Simulation summary

Formula & Space group & System & Functional & Remark & Result & lab value \\
\hline
tetragonal Pd$_{3}$NiS$_{4}$ & P4$_{2}$/m, no. 84 & (110) face, no spin & r2SCAN meta-GGA & may be polar & surface energy 1.02 J/m2 & - \\
trigonal Sr$_{2}$SBr$_{2}$ & P$\bar{3}$m1, no. 164 & - & an optimally tuned hybrid with spin-orbit coupling & - & theoretical band gap 5.71 eV & - \\
tetragonal NbTa$_{4}$Ge$_{3}$ & I4/mcm, no. 140 & (310) face & r2SCAN meta-GGA & - & surface energy 2.22 J/m2 & - \\
tetragonal SnCuAg$_{2}$S$_{4}$ & I$\bar{4}$2m, no. 121 & (112) face & r²SCAN+rVV10 & - & surface energy 0.62 J/m2 & - \\
Mg8Cd8OSe8S7 & Cm & - & r2SCAN meta-GGA & - & electronic permittivity by r2SCAN 4.95 & - \\
orthorhombic ZnTm$_{3}$N & Pnma, no. 62 & (100) face & r2SCAN meta-GGA & - & surface energy 1.48 J/m2 & - \\
Na6ZnS4 & P63mc & - & r²SCAN+rVV10 & - & formation energy -1.25 eV/atom & - \\
B2 OsTi & Pm$\bar{3}$m, no. 221 & - & r2SCAN meta-GGA & - & bulk modulus 264 GPa & - \\
orthorhombic Ga$_{2}$MgGeN$_{4}$ & Pmn2$_{1}$, no. 31 & - & HSE06 hybrid DFT & - & theoretical band gap 3.68 eV & - \\
trigonal In$_{18}$Ti$_{36}$N$_{17}$F & P$\bar{3}$m1, no. 164 & no spin & r2SCAN meta-GGA & - & density 6.50 g/cm³; cohesive energy 5.27 eV/atom; states at Fermi level 0.531 per eV per atom & - \\
monoclinic Ta$_{2}$CuTe$_{4}$ & Pm, no. 6 & (001) face & r2SCAN meta-GGA & - & surface energy 0.30 J/m2 & - \\
monoclinic Ga$_{9}$Sr$_{19}$N$_{9}$ & C2/m, no. 12 & - & r²SCAN+rVV10 & - & formation energy -0.65 eV/atom & - \\
trigonal Mo$_{2}$Te$_{3}$Se & P3m1, no. 156 & - & HSE06+D3 & - & theoretical least direct gap 1.40 eV; theoretical band gap with spin-orbit coupling 0.76 eV; density 8.29 g/cm³; energy above competing phases 19 meV/atom & - \\
orthorhombic Ge$_{2}$N$_{3}$H & Cmc2$_{1}$, no. 36 & V$_{\mathrm{H}}$ center & the study of a defect (r²SCAN, against HSE06's band edges) & - & defect's formation energy in mid-gap, under the growth that favours it 1.83 eV & - \\
rhombohedral Rh$_{4}$Ce$_{3}$ & R$\bar{3}$, no. 148 & (41$\bar{5}$0) face & r2SCAN meta-GGA & - & surface energy 1.12 J/m2 & - \\
HgZn3O4 & Pmn21 & (010) surface & r2SCAN meta-GGA & - & surface energy 0.80 J/m2 & - \\
orthorhombic CoTiSi & Pnma, no. 62 & - & r2SCAN meta-GGA & - & largest atomic moment 0.67 μB; magnetisation 0.25 T; size of the spin polarisation at Fermi level 16 %; lead of parallel spins over the best other order 14 meV per magnetic atom & - \\
L12 ScIr3 & Pm-3m & - & r2SCAN meta-GGA & - & root-mean-square Fermi velocity 4.48 10⁵ m/s; plasma frequency along a 6.28 eV; plasma frequency along b 6.28 eV; plasma frequency along c 6.28 eV & - \\
triclinic Na$_{4}$TeO$_{5}$ & P$\bar{1}$, no. 2 & - & r2SCAN meta-GGA & - & bulk modulus 66 GPa & - \\
rhombohedral BiYO$_{3}$ & R3c, no. 161 & Ga$_{\mathrm{i}}$ center & the study of a defect (r²SCAN, against HSE06's band edges) & - & defect's formation energy in mid-gap, under the growth that favours it 3.26 eV; interstitial's formation energy in mid-gap, from its element 1.10 eV & - \\
orthorhombic Zn$_{2}$CdMg$_{2}$Se$_{5}$ & Imm2, no. 44 & - & r²SCAN+rVV10 & - & volume 25.0 Å³/atom & - \\
monoclinic Mo$_{2}$SbS$_{2}$ & P2$_{1}$/m, no. 11 & - & DFT (PBEsol) & - & net magnetic moment 0.00 μB/atom & - \\
hexagonal La$_{5}$Ge$_{3}$ & P6$_{3}$/mcm, no. 193 & (11$\bar{2}$2) face & DFT (PBEsol) & - & surface energy 0.88 J/m2 & - \\
cubic ZnNi$_{4}$Zr & F$\bar{4}$3m, no. 216 & - & r2SCAN meta-GGA & - & formation energy -0.40 eV/atom & - \\
rhombohedral InF$_{3}$ & R$\bar{3}$c, no. 167 & - & r2SCAN meta-GGA & - & volume 14.8 Å³/atom & volume = 15.19 Å³/atom (diffraction) \\
rock-salt SrTe & - & (100) face & the study of adsorption in HSE06 (starting from r²SCAN's structures) & - & adsorption energy of H by HSE06 1.79 eV & - \\
trigonal Hg$_{2}$Li$_{7}$ & P$\bar{3}$m1, no. 164 & - & RPBE & - & adsorption energy of H by RPBE -0.56 eV; adsorption energy of OH by RPBE -2.02 eV; adsorption energy of H less that of OH by RPBE 1.46 eV & - \\
orthorhombic WSm$_{3}$O$_{7}$ & C222$_{1}$, no. 20 & (001) face & r2SCAN meta-GGA & - & surface energy 1.26 J/m2 & - \\
cubic Bi$_{4}$Ag$_{3}$La$_{3}$ & I$\bar{4}$3d, no. 220 & - & r2SCAN meta-GGA & - & bulk modulus 62 GPa & - \\
Mg4TiN4 & Cmcm & (110) surface & r2SCAN meta-GGA & - & surface energy 1.36 J/m2 & - \\
tetragonal Pd$_{2}$Ni & I4/mmm, no. 139 & - & r2SCAN meta-GGA & - & shear modulus 72 GPa; Young's modulus 192 GPa & - \\
orthorhombic Zn$_{9}$Pd$_{2}$Ca$_{3}$ & Immm, no. 71 & - & r2SCAN meta-GGA & - & volume 18.0 Å³/atom & - \\